Simulation summary

spinel cadmium gallate; PBEsol (remark: doubtful: it includes the strain energy of another functional's geometry); enthalpy of formation -1.71 eV per atom; vs measured: formation enthalpy = -1356 kJ/mol (298 K, Kubaschewski's thermochemical tables)
FePt2Ni (Pmmm), -1.2% uniaxial strain along [001]; PBE; calculated band gap 0.00 eV
HfSi2W (P-6m2, hexagonal); r2SCAN; enthalpy of formation -0.18 eV per atom
PbCdTe2 (R-3m), +1.5% biaxial strain in the (0001) plane; PET-OMat-S (machine-learned potential); strain energy 2.670 meV per atom; ⟨σ∥⟩ (tension positive) 0.845 GPa
Ga4SSeTe2 (P3m1, trigonal), ε_[11-20] = -1.6%, uniaxial; PBE+D3(BJ) (remark: doubtful: the gap is so narrow that the bands may be crossed or inverted); calculated band gap 0.06 eV
CsPbBrCl2 (P4/mmm), -3% biaxial strain in the (100) plane; PBEsol (remark: doubtful: the result may have an error that comes from the set-up or the analysis); me* 0.19 mₑ
AlIn3O6 (R-3); LDA; enthalpy of formation -2.26 eV per atom
NiPdSi2 (Pmn2_1, orthorhombic), (010) plane strained biaxially by -1.2%; PBE; density of states within about 0.2 eV of the Fermi energy 0.296 states/eV per atom
iron(III) bromide (R-3, rhombohedral), (0001) plane strained biaxially by +1.2%; rVV10; total magnetic moment per atom 0.00 μB per atom
Al6OZr10 (P-31m, trigonal), (11-20) plane strained biaxially by -3.6%; PBE; cell parameter a 8.145 Å; unit cell dimension c 5.316 Å; crystal density 5.748 g/cm^3; average nearest-neighbour interatomic distance 2.574 Å; shortest Al–neighbor distance in the first coordination shell 2.798 Å; distance from aluminum to the furthest atom in its first coordination sphere 3.577 Å
As4InLiSn2 (I-4, tetragonal), at a pressure of 3 GPa; MACE-MPA-0 (machine-learned potential); mean atomic volume 26.5 Å³/atom
GePbSSe (Pmc2_1, orthorhombic), (010) plane strained biaxially by -0.5%; HSE06@PBE; calculated Eg (direct) 1.371 eV
PtZr (Pm-3m, cubic); PBEsol; bulk modulus B 185 GPa
AgCdMnNi (P4mm, tetragonal); PBE; average nearest-neighbour interatomic distance 2.723 Å; cell parameter a 3.311 Å; average distance from the Cd site to its 12 nearest neighbors 2.894 Å
Ag3I4Li (C2/m, monoclinic); MACE-MPA-0 (machine-learned potential) (remark: without LO-TO splitting); top zone-centre optical mode 159 cm^-1
Li2TaNbO6 (I4mm); BLYP; mean atomic volume 13.1 Å³/atom
CGe8Si3 (Pm, monoclinic); LDA; crystal density 4.807 g/cm^3; average nearest-neighbour interatomic distance 2.257 Å; cell parameter a 6.600 Å; length of lattice vector b 3.796 Å; unit cell dimension c 9.339 Å; β angle of the conventional unit cell 90.06 deg
Fe3C (Pnma), -1.5% biaxial strain in the (100) plane; PBEsol; spin polarisation near the Fermi level -7.54 %; maximum site-projected spin moment 1.785 μ_B
Mo5N6Ta (P3m1, trigonal); PBEsol; density of states within about 0.4 eV of the Fermi energy 0.716 states/eV per atom
MnMoZr (Amm2, orthorhombic); PBE; total magnetic moment per atom 0.00 μB per atom
ordered Cd0.5Hg0.5Se (R3m, rhombohedral); SevenNet-l3i5 (machine-learned potential); enthalpy of formation -0.42 eV per atom
copper diphosphide (P2_1/c, monoclinic), ε_[010] = +0.8%, uniaxial; PBEsol; distance from copper to the furthest atom in its first coordination sphere 2.438 Å
Si2Ta2TiZr (Amm2, orthorhombic), at a pressure of 6 GPa; r2SCAN; mean atomic volume 16.3 Å³/atom
Er4Ni3B6 (R-3m); PBE; enthalpy of formation -0.40 eV per atom